First-principles data

Calculations on a neutral Sb vacancy (V_Sb) (site 3 of 3) in monoclinic BiSb3Se3Te3 in Cm, No. 8 (30-atom cell) with rev-vdW-DF2 yield a theoretical largest energy gap near the Fermi level of 0.290 eV and a theoretical energy gap between occupied and unoccupied states of 0.000 eV.
Calculations on P-site C (C_P) (site 1 of 4) in rhombohedral Al5P4As in R3m, No. 160 (1 in 12) with revPBE yield a theoretical largest energy gap near the Fermi level of 1.247 eV and a theoretical energy gap between occupied and unoccupied states of 0.000 eV.
Calculations on CoCO3 in R-3c with SCAN (remark: doubtful) yield a theoretical largest energy gap near the Fermi level of 1.864 eV.
With HSE06@PBE, we obtain for Br substituting for Cl in a sheet of ZrNCl (1 in 8) a theoretical largest energy gap near the Fermi level of 3.143 eV and a theoretical energy gap between occupied and unoccupied states of 3.143 eV.
With PBE+D3, we obtain for In-site Cd (Cd_In) (site 2 of 2) in rhombohedral InGa2N3 (indium gallium nitride) in R3, No. 146 (1 in 4) a theoretical largest energy gap near the Fermi level of 0.594 eV and a theoretical energy gap between occupied and unoccupied states of 0.000 eV.
Calculations on Pb-site Cu (Cu_Pb) (site 3 of 3) in trigonal Pb6S5Se in P-3m1, No. 164 (5.56% Cu) with PBE0 yield a theoretical largest energy gap near the Fermi level of 1.081 eV, a theoretical energy gap between occupied and unoccupied states of 0.352 eV, a net spin magnetic moment per cell of 0.986 Bohr magnetons and a maximum atom-resolved spin moment of 0.048 Bohr magnetons.
With HSE06@PBE, we obtain for cubic CdZnAl4O8 (cadmium zinc aluminum oxide) in F-43m, No. 216 a theoretical largest energy gap near the Fermi level of 4.750 eV and a theoretical energy gap between occupied and unoccupied states of 4.750 eV.
Calculations on Zn substituting for Al (site 1 of 3) in Al3GaO6 in Cm (1 in 9) with PBEsol yield a theoretical largest energy gap near the Fermi level of 3.673 eV and a theoretical energy gap between occupied and unoccupied states of 0.000 eV. In experiments on Al3GaO6 (alloy, R-3c), the band gap is 7.88 eV (film, XPS energy-loss onset).
With PBE, we obtain for trigonal Cd2SSe in P3m1, No. 156 a theoretical largest energy gap near the Fermi level of 0.622 eV and a theoretical energy gap between occupied and unoccupied states of 0.622 eV.
Calculations on neutral antisite Sb on the P sublattice (Sb_P) in monoclinic Al6As3SbP2 in Cm, No. 8 (36-atom cell) with LAK yield a theoretical largest energy gap near the Fermi level of 1.794 eV and a theoretical energy gap between occupied and unoccupied states of 1.794 eV.
Calculations on trigonal Zn2SeS in P3m1, No. 156 with r²SCAN+rVV10 yield a theoretical largest energy gap near the Fermi level of 2.009 eV and a theoretical energy gap between occupied and unoccupied states of 2.009 eV.
Calculations on Si-site Ga (Ga_Si) in ringwoodite (Mg2SiO4) (12.5% Ga) with vdW-DF-C09 yield a theoretical largest energy gap near the Fermi level of 4.657 eV and a theoretical energy gap between occupied and unoccupied states of 0.000 eV. Measurements on undoped Mg2SiO4 (forsterite, Pnma) find a band gap of 8.7 eV (300 K, normal-incidence specular reflectance).
With PBEsol, we obtain for a neutral O vacancy (V_O) in cubic spinel ZnGa2O4 (28-atom cell) a theoretical largest energy gap near the Fermi level of 1.180 eV and a theoretical energy gap between occupied and unoccupied states of 1.180 eV.
Calculations on Zn6S5Se in Cm with HSE06@PBE yield a theoretical largest energy gap near the Fermi level of 2.789 eV and a theoretical energy gap between occupied and unoccupied states of 2.789 eV.
With HSE06, we obtain for rhombohedral ScInGa2O6 (scandium indium gallium oxide) in R3, No. 146 a theoretical largest energy gap near the Fermi level of 4.160 eV and a theoretical energy gap between occupied and unoccupied states of 4.160 eV.
With PBEsol, we obtain for ScGaN2 in Pmmn a theoretical largest energy gap near the Fermi level of 1.446 eV and a theoretical energy gap between occupied and unoccupied states of 1.446 eV.
Calculations on neutral antisite Sn on the Si sublattice (Sn_Si) (next to 1 Ge and 3 Si) in monoclinic Sn2Ge7Si7 in C2, No. 5 (32-atom cell) with HSE06 yield a theoretical largest energy gap near the Fermi level of 0.973 eV and a theoretical energy gap between occupied and unoccupied states of 0.973 eV.
Calculations on a neutral Si vacancy (V_Si) (site 3 of 4) in monoclinic SnSi4C5 in Cm, No. 8 (30-atom cell) with PBEsol (remark: doubtful: the moment doesn't fit the electron count, so bands are partly filled on this k-mesh) yield a theoretical largest energy gap near the Fermi level of 0.502 eV and a theoretical energy gap between occupied and unoccupied states of 0.000 eV.
With HSE06@PBE, we obtain for tetragonal WO3 (tungsten oxide) in P-42_1m, No. 113 a theoretical largest energy gap near the Fermi level of 2.759 eV and a theoretical energy gap between occupied and unoccupied states of 2.759 eV. In the lab, WO3 (phase not stated) shows a band gap of 2.8 eV (orthorhombic).
Calculations on trigonal YAl3N4 (yttrium aluminum nitride) in P3m1, No. 156 with HSE06@PBE yield a theoretical largest energy gap near the Fermi level of 3.427 eV and a theoretical energy gap between occupied and unoccupied states of 3.427 eV.
With PBE, we obtain for F substituting for O (site 3 of 3) in β-Ga2O3 in C2/m (1 in 18) a theoretical largest energy gap near the Fermi level of 1.953 eV and a theoretical energy gap between occupied and unoccupied states of 0.000 eV. In experiments on undoped Ga2O3 (C2/m), the band gap is 4.8 eV.
Calculations on Br substituting for I in a sheet of MgI2 (1 in 24) with PBEsol yield a theoretical largest energy gap near the Fermi level of 3.906 eV and a theoretical energy gap between occupied and unoccupied states of 3.906 eV.
Calculations on Sc-site La (La_Sc) in double perovskite Cs2NaScCl6 (1 in 4) with r2SCAN yield a theoretical largest energy gap near the Fermi level of 4.537 eV and a theoretical energy gap between occupied and unoccupied states of 4.537 eV.
With HSE06, we obtain for a neutral N vacancy (V_N) (site 2 of 4) in monoclinic GeSi2N4 in P2_1/m, No. 11 (28-atom cell) (remark: doubtful: the k-mesh, or the interpolation on it, may be too coarse) a theoretical largest energy gap near the Fermi level of 2.051 eV, a theoretical energy gap between occupied and unoccupied states of 0.000 eV, a net spin magnetic moment per cell of 0.000 Bohr magnetons and a maximum atom-resolved spin moment of 0.000 Bohr magnetons.